Computed values

## cinnabar-type HgSe
PBEsol results
average volume per atom: 25.3 Å^3/atom
experiment: HgSe (F-43m): volume = 27.98 Å³/atom (diffraction)